## barium manganite (BaMnO3) (P63mc)
PBE+U results
V/N: 14.3 Å3/atom
experiment: BaMnO3 (P63/mmc): volume 13.54 Å³/atom (diffraction)

## C15 NbCr2 (Fd-3m)
r²SCAN+D4 results
K0: 246 GPa
experiment: bulk modulus 229.4 GPa (experiment quoted from Chu et al. 1995)

## thorium oxytelluride (ThOTe) (P4/nmm)
rev-vdW-DF2 results
unit-cell parameter a: 4.134 Å
unit-cell edge length c: 7.584 Å
experiment: a = 4.118, c = 7.549 Å (PbFCl type)

## copper (Cu)
LDA results
K0: 190 GPa
experiment: bulk modulus 138 GPa (fcc)

## indium phosphide (InP)
revTPSS results
K0: 63 GPa
experiment: bulk modulus 72.9 GPa

## chalcopyrite zinc germanium arsenide
r²SCAN results
V/N: 22.6 Å3/atom
experiment: volume 22.40 Å³/atom (diffraction)

## Pr2Te4O11 (C2/c)
B3LYP results
E_f: -1.87 eV/atom

## thallium tin sulfide (Tl2SnS3) (C2/m), on the r2SCAN+rVV10 structure
HISS results
computed Eg: 1.58 eV
experiment: band gap 1.44 eV (indirect)

## demicheleite-(Cl) (bismuth sulfochloride)
GGA-PBE results
remark: it relaxed far from the starting structure
E_f: -0.67 eV/atom
experiment: formation enthalpy -207.5 kJ/mol (powder, 298 K, decomposition pressure measurements)

## antifluorite sodium telluride
optB88-vdW results
V/N: 32.1 Å3/atom
experiment: volume 32.42 Å³/atom (diffraction)

## defect chalcopyrite mercury thiogallate
HSE06+D3 results
computed Eg: 2.79 eV
experiment: band gap 2.84 eV

## 1T-nickel ditelluride
HSEsol results
total magnetic moment per atom: 0.12 Bohr magnetons per atom

## CdIn2S4 (Fd-3m)
GGA-PBEsol results
unit-cell parameter a: 10.846 Å
experiment: a = 10.819 Å (spinel)

## thallium copper selenide (TlCuSe2) (I-42d)
optB86b-vdW results
V/N: 26.0 Å3/atom
experiment: volume 24.81 Å³/atom (diffraction)

## post-perovskite calcium iridate
PBE0 results
computed Eg: 2.10 eV
experiment: band gap 0.34 eV (post-perovskite, resistivity)

## alpha-beryllium sulfate
vdW-DF2 results
E_f: -1.87 eV/atom
experiment: formation enthalpy -1200.8 kJ/mol, or -2.0742 eV/atom (tetragonal, 298 K)